* silver chloride AgCl3 in R-3m: GGA-PBEsol volume 25.3 Å³/atom
* intermetallic YCu2Sn2 in P4/nmm, (001) biaxial strain, ε = +1%: GGA-PBEsol volume 19.9 Å³/atom
* lead tin mercury telluride Pb2SnHgTe4 in R-3m: r²SCAN volume 32.6 Å³/atom
* HgCd3Se2Te2 in R3m: r²SCAN volume 32.1 Å³/atom
* intermetallic Ti2Ni3 in Cmcm, under uniaxial strain of +3% in the [100] direction: MEAM (force field) (remark: doubtful: it relaxed to a cell whose proportions differ from the given one's by over 8%) volume 13.1 Å³/atom
* InTe in Fm-3m, -2% uniaxial strain along [110]: r²SCAN volume 30.0 Å³/atom; vs lab value: unstrained InTe (Fm-3m): volume 29.22 Å³/atom (diffraction)
* scandium titanium indium oxide Sc2TiInO6 in R3: GGA-PBEsol volume 11.6 Å³/atom
* gallium aluminum arsenide Ga5Al3As8 in R3m, under uniaxial strain of -1% in the [11-20] direction: PET-MAD-S 1.6 (machine-learned potential) volume 22.7 Å³/atom
* lanthanum zinc silicide LaZnSi2 in P2_1/m, under uniaxial strain of +0.75% in the [100] direction: BEEF-vdW volume 20.3 Å³/atom
* intermetallic HfCuGa in Pnma: GGA-PBEsol volume 15.6 Å³/atom
* SbAlBP3 in Imm2: r²SCAN volume 20.4 Å³/atom
* intermetallic Sr2Au2Bi in P4/mbm: MACE-MPA-0 (machine-learned potential) volume 29.6 Å³/atom